Computed values

TiSi$_{2}$O$_{6}$ (space group C2, #5), under +3.6% shear between [001] and [010] by HSE06 => calculated band gap 6.10 eV
Cs2GeCl5Br (space group I4mm) by HSE06 => lattice constant a 7.520 Å, lattice constant c 10.47 Å, density 3.340 g/cm³, mean distance to the nearest neighbour 2.644 Å, shortest distance from Cl to its first shell of neighbours 2.295 Å, longest distance from Cl to its first shell of neighbours 2.307 Å
Ca$_{2}$CdPBi (space group Cmc2$_{1}$, #36), -2.25% uniaxial strain parallel to [100] by evGW@r2SCAN => calculated smallest direct gap 0.988 eV
Co$_{2}$FeSi (space group P4/mmm, #123) by r2SCAN => net moment 1.27 μB/atom; vs measured: Co2FeSi (full Heusler L21, Fm-3m): saturation moment per atom 1.488 μB
CdSn$_{3}$S$_{3}$Se (space group R3m, #160) by r2SCAN => volume 24.2 Å³/atom
LuAlB$_{2}$O$_{6}$ (space group R$\bar{3}$, #148), +2.4% (0001) biaxial strain by TASK => calculated smallest direct gap 7.560 eV
Co$_{8}$Pt (space group I4/mmm, #139), lattice fixed to that of Co$_{8}$Ni by r2SCAN => density of states within about 0.2 eV of the Fermi level 0.774 states/eV per atom, spin polarisation near the Fermi level -67.00 %, shear modulus (Hill average) 121.4 GPa, Young's modulus (Hill average) 315.9 GPa, elastic constant C11 464.6 GPa, elastic constant C12 107.0 GPa
Sr2ScAuO6 (space group Fm-3m), at 6 GPa by SCAN (remark: doubtful) => hole mass (harmonic mean over directions) 2.193 m_e
TiNi2Au (space group P4/mmm) by PBEsol => elastic constant C13 180.0 GPa, elastic constant C33 244.1 GPa, elastic constant C44 107.5 GPa, Poisson's ratio (Hill average) 0.357, longitudinal speed of sound in a polycrystal 4.968 km/s, transverse speed of sound in a polycrystal 2.342 km/s
Cu$_{2}$HgGeS$_{2}$Te$_{2}$ (space group C2, #5) by PBEsol => energy of formation -0.19 eV/atom
BaZn$_{2}$Si (space group R3m, #160) by PBEsol => bulk modulus 50 GPa
Pb4SnS4Te (space group I4mm) by PBEsol => hole mass (harmonic mean over directions) 0.345 m_e
Pb$_{3}$O$_{4}$ (space group Pbam, #55) by MACE-MPA-0 (machine-learned potential) => volume 18.2 Å³/atom; vs measured: Pb3O4 (P42/mbc): volume 18.20 Å³/atom (293 K, diffraction)
AcOH (space group R$\bar{3}$m, #166) by MACE-MPA-0 (machine-learned potential) => elastic constant C44 24.99 GPa, Poisson's ratio (Hill average) 0.300, longitudinal speed of sound in a polycrystal 3.568 km/s, transverse speed of sound in a polycrystal 1.907 km/s, elastic Debye temperature 241.0 K
Au$_{5}$Al$_{2}$ (space group C2/c, #15) by LDA => density of states within about 0.4 eV of the Fermi level 0.273 states/eV per atom
Ca$_{2}$CoZnO$_{6}$ (space group C2/m, #12) by PET-OMat-S (machine-learned potential) => lowest optical phonon at the zone centre (negative if imaginary) 65.21 cm⁻¹
orthorhombic Cd₃Mg₂SeSTe₃ (space group No. 20) by HSE06 => calculated band gap 2.03 eV
SrPbF$_{6}$ (space group R$\bar{3}$, #148) by HSE06 => calculated band gap 6.11 eV
ScNbMn$_{2}$ (space group P4/mmm, #123) by PBEsol => density 7.041 g/cm³, mean distance to the nearest neighbour 2.627 Å, lattice constant a 3.057 Å, lattice constant c 6.251 Å, mean distance from the Sc site to its 8 nearest neighbours 2.757 Å
AgIn$_{3}$P$_{2}$Te$_{2}$ (space group P$\bar{4}$m2, #115) by CAM-B3LYP => calculated smallest direct gap 3.298 eV
Hf3TaAl2C2 (space group P3m1) by v2-sregTM => density of states within about 0.4 eV of the Fermi level 0.308 states/eV per atom
LuPt$_{2}$Ni (space group P4/mmm, #123) by BEEF-vdW => energy of formation -0.83 eV/atom
Nb$_{3}$Pd$_{4}$Si$_{4}$ (space group Immm, #71) by MACE-MPA-0 (machine-learned potential) => lowest optical phonon at the zone centre (negative if imaginary) 80.97 cm⁻¹
MnB (space group Cmcm, #63), +0.8% (010) biaxial strain by PBEsol => density of states within about 0.2 eV of the Fermi level 0.601 states/eV per atom, mean Fermi velocity 2.667 10⁵ m/s, spin polarisation near the Fermi level 15.37 %, largest spin moment on one atom 1.625 μB, energy relative to the unstrained cell 1.679 meV/atom, mean in-plane stress, positive in tension 4.305 GPa
Pt4Si (space group P4/nmm) by GAM => density of states within about 0.2 eV of the Fermi level 0.546 states/eV per atom
TaNi$_{2}$P$_{2}$ (space group P$\bar{3}$m1, #164) by r2SCAN => energy of formation -0.69 eV/atom
C$_{51}$H$_{33}$Cl$_{3}$O$_{4}$S$_{4}$ (space group P1, #1) by rVV10 => hole mass (harmonic mean over directions) 4.292 m_e
Ta2Ru4NiPt (space group P4/mmm) by SevenNet-0 (machine-learned potential) => volume 14.7 Å³/atom
Hf$_{3}$Zr$_{3}$PtSb$_{2}$ (space group P$\bar{6}$2m, #189), (0001) plane strained biaxially by +2%, remaining dimensions unchanged by HSE06 => density of states within about 0.2 eV of the Fermi level 0.417 states/eV per atom, energy relative to the unstrained cell 16.95 meV/atom, mean in-plane stress, positive in tension 5.941 GPa
SrAuP (space group P$\bar{6}$m2, #187) by PET-OMat-S (machine-learned potential) => bulk modulus 65 GPa
NaC (space group P$\bar{6}$m2, #187) by r2SCAN => density 2.216 g/cm³, mean distance to the nearest neighbour 2.550 Å, lattice constant a 2.756 Å, lattice constant c 3.985 Å, shortest distance from Na to another atom 2.550 Å; vs measured: NaC (I41/acd): density 1.575 g/cm³ (288 K)
Gd$_{2}$Li$_{2}$In (space group P4/mbm, #127) by PBEsol => volume 23.2 Å³/atom